Cd3Zn7Cl16 (space group P-1)
functional: r²SCAN
electronic part of the relative permittivity at the r²SCAN level: 3.47

inverse spinel Zn₂SnO₄ (space group Imma, no. 74)
functional: r²SCAN
electronic part of the relative permittivity at the r²SCAN level: 4.05
experiment: Zn2SnO4 (Fd-3m): electronic permittivity = 4.13 (film, optical reflectance)

triclinic Ga₅V₄O₁₆(PO₄)·H₂O (space group P1, no. 1)
functional: r²SCAN
electronic part of the relative permittivity at the r²SCAN level: 2.80

BeZnSi2As4 (space group P-42c)
functional: r²SCAN
electronic part of the relative permittivity at the r²SCAN level: 10.44

tetragonal InBH₄ (space group P4₂/nmc, no. 137)
functional: r²SCAN
electronic part of the relative permittivity at the r²SCAN level: 3.98

Ca3BN3 (space group P4/mmm)
functional: r²SCAN
electronic part of the relative permittivity at the r²SCAN level: 4.89

monoclinic HgCdSi₂As₄ (space group Pc, no. 7)
functional: r²SCAN
electronic part of the relative permittivity at the r²SCAN level: 12.74

orthorhombic TlCuCd₂S₄ (space group Pmn2₁, no. 31)
functional: r²SCAN
electronic part of the relative permittivity at the r²SCAN level: 11.16

monoclinic Na₂ScInSe₄ (space group P2/m, no. 10)
functional: r²SCAN
electronic part of the relative permittivity at the r²SCAN level: 6.60

cubic Ba₂CdSeO₆ (space group Fm3̄m, no. 225)
functional: r²SCAN
electronic part of the relative permittivity at the r²SCAN level: 4.72

BaGeO3 (space group P212121)
functional: r²SCAN
electronic part of the relative permittivity at the r²SCAN level: 3.07

tetragonal Ba₃Ge₂Si₂Te (space group I4̄2m, no. 121)
functional: r²SCAN
electronic part of the relative permittivity at the r²SCAN level: 9.32

double perovskite Ba₂DyTaO₆ (space group I4/m, no. 87)
functional: r²SCAN
electronic part of the relative permittivity at the r²SCAN level: 4.28

InGa3As4 (space group P-43m)
functional: r²SCAN
electronic part of the relative permittivity at the r²SCAN level: 12.30

triclinic KRe₈Te₈Se₈Cl₃₁ (space group P1, no. 1)
functional: r²SCAN
electronic part of the relative permittivity at the r²SCAN level: 4.44

AcHO (space group P4/nmm)
functional: r²SCAN
electronic part of the relative permittivity at the r²SCAN level: 4.12

rhombohedral Zr₃N₄ (space group R3̄m, no. 166)
functional: r²SCAN
electronic part of the relative permittivity at the r²SCAN level: 9.68

orthorhombic Zr₈O₁₅H₂ (space group Pmm2, no. 25)
functional: r²SCAN
electronic part of the relative permittivity at the r²SCAN level: 5.48

monoclinic Dy₂ScAlO₆ (space group P2₁/c, no. 14)
functional: r²SCAN
electronic part of the relative permittivity at the r²SCAN level: 4.14

LiTlAgInS4 (space group I-4)
functional: r²SCAN
electronic part of the relative permittivity at the r²SCAN level: 6.43

monoclinic Cs₂ThCl₄F₂ (space group C2/m, no. 12)
functional: r²SCAN
electronic part of the relative permittivity at the r²SCAN level: 2.61

hexagonal LiBa₂BiSe (space group P6₃/mmc, no. 194)
functional: r²SCAN
electronic part of the relative permittivity at the r²SCAN level: 7.09

trigonal Li₂Sr₃CaY₂Mg₁₀N₁₂ (space group P3m1, no. 156)
functional: r²SCAN
electronic part of the relative permittivity at the r²SCAN level: 5.55

orthorhombic Tl₂TeO₃ (space group Pban, no. 50)
functional: r²SCAN
electronic part of the relative permittivity at the r²SCAN level: 4.74

monoclinic Tl₂Ge₅S₆ (space group P2₁/c, no. 14)
functional: r²SCAN
electronic part of the relative permittivity at the r²SCAN level: 12.11

monoclinic ZnHfTa₂O₈ (space group C2/c, no. 15)
functional: r²SCAN
electronic part of the relative permittivity at the r²SCAN level: 4.65

L-LiTa₃O₈
functional: r²SCAN
electronic part of the relative permittivity at the r²SCAN level: 4.69

HfSiO4 (space group I41/amd)
functional: r²SCAN
electronic part of the relative permittivity at the r²SCAN level: 3.70
experiment: HfSiO4 (phase not stated): electronic permittivity = 3.8

tetragonal Ba₂CaO₂I₂ (space group I4/mmm, no. 139)
functional: r²SCAN
electronic part of the relative permittivity at the r²SCAN level: 3.89

monoclinic Sn₅O₆ (space group P2₁/c, no. 14)
functional: r²SCAN
electronic part of the relative permittivity at the r²SCAN level: 6.03

Na4CuCl5 (space group C2/m)
functional: r²SCAN
electronic part of the relative permittivity at the r²SCAN level: 2.59

PbHf(BO3)2 (space group R-3)
functional: r²SCAN
electronic part of the relative permittivity at the r²SCAN level: 3.86